[M08-SO] CaSnO3 (R-3), +1.5% shear strain between [1-100] and [11-20]: computed E_g (direct) = 7.656 eV, median of the optical transition energies = 13.72 eV
[SCAN+rVV10] Nb2Os3Sn2 (#160), uniaxial [0001] strain of -3% (remark: doubtful: the gap is so narrow that the bands may be crossed or inverted): computed E_g (direct) = 0.969 eV
[r²SCAN] keatite (SiO2) (P43212), +3.6% shear strain between [001] and [110]: computed E_g (direct) = 6.279 eV; vs lab value: unstrained SiO2 (P42/mnm): optical gap = 8.75 eV (single crystal, 290 K, optical absorption threshold)
[PBEsol] K4ThO4 (#12): computed E_g (direct) = 1.651 eV
[RS-DDH] AlAsSiS (P3m1), +1% biaxial strain in the (0001) plane, other dimensions held: computed E_g (direct) = 2.652 eV, median of the optical transition energies = 5.635 eV
[DSH] Rb2CaSe2O8 (#166), -0.75% biaxial strain parallel to (0001): computed E_g (direct) = 8.625 eV
[HSE06] AuInS2 (#33): computed E_g (direct) = 2.778 eV, median of the optical transition energies = 5.916 eV
[r2SCAN+rVV10] Ga2S3 (#166), P = 4.5 GPa (remark: doubtful: the gap is so narrow that the bands may be crossed or inverted): computed E_g (direct) = 0.819 eV; vs lab value: Ga2S3 (monoclinic, Cc) at ambient pressure: band gap = 3.05 eV (single crystal, 300 K, thermoreflectance)
[GW (G0W0@r2SCAN)] SnSb2Te4 (#166), uniaxial [1-100] strain of -0.75%: computed E_g (direct) = 0.439 eV
[MN12-SX] Sr3GeO (#62), P = 6 GPa: computed E_g (direct) = 0.619 eV, median of the optical transition energies = 2.843 eV
[HSE06+D3] Al4S4BrClI2 (#1): computed E_g (direct) = 2.828 eV
[HSE06] MgNb2O6 (#162), fixed MgV2O6 cell: computed E_g (direct) = 4.818 eV; vs lab value: unstrained MgNb2O6 (Pbcn): optical gap = 4.2 eV (single crystal, 15 K, optical absorption edge)
[HSE06] La2TaNbO8 (#3), strained +1.5% in shear between [100] and [010]: computed E_g (direct) = 5.378 eV, direction-averaged hole mass m_h (harmonic mean) = 1.784 mₑ, E_strain = 0.558 meV per atom, shear stress σ_s = 0.865 GPa
[HSE06] Ga7P6Sb (Cm): computed E_g (direct) = 1.595 eV
[LDA] BaSrYVO6 (I-4): computed E_g (direct) = 1.534 eV
[HSE06] InS (Pnnm), +3% uniaxial strain along [100]: computed E_g (direct) = 2.715 eV, E_strain = 0.382 meV per atom, σ_uniaxial (tensile > 0) = 0.199 GPa; vs lab value: unstrained InS (Pnnm): smallest direct gap = 2.44 eV (single crystal, 300 K, optical measurements)
[DD-PBE0] CS2 (#205), P = 2 GPa: computed E_g (direct) = 5.007 eV
[BEEF-vdW] M'-type LuTaO4, +2% biaxial strain parallel to (100): computed E_g (direct) = 4.503 eV
[rev-vdW-DF2] CsAsF4 (#5): computed E_g (direct) = 4.800 eV
[RS-DDH] ZnGa2S2TeSe (#1), uniaxial [001] strain of +0.8%: computed E_g (direct) = 2.417 eV, median of the optical transition energies = 6.004 eV
[HSE06] iodide of Millon's base (Hg2NI): computed E_g (direct) = 1.781 eV, direction-averaged hole mass m_h (harmonic mean) = 0.596 mₑ
[evGW@r2SCAN] HgBr (#139): computed E_g (direct) = 4.573 eV
[r2SCAN+D3(BJ)] Zn2In2S5 (#160), -1.5% biaxial strain parallel to (11-20): computed E_g (direct) = 0.515 eV; vs lab value: unstrained Zn2In2S5 (IIIa, R3m): band gap = 2.65 eV (77 K, direct, E perpendicular to c, reflection)
[HSE06] Cu2ScInS4 (#17): computed E_g (direct) = 2.163 eV